Within HSE06@PBE, zinc-blende silver monochloride (+3% [110] uniaxial strain, lateral dimensions fixed) is found to have a calculated smallest direct gap of 2.771 eV. Measurements on unstrained AgCl (Fm-3m) find a smallest direct gap of 5.15 eV.

Within DFT-PBE, SiO2 (Fd-3m) (+1.2% uniaxial strain along [001]) is found to have a calculated smallest direct gap of 5.882 eV. Experimentally, unstrained SiO2 (P42/mnm) has an optical gap of 8.75 eV (single crystal, 290 K, optical absorption threshold).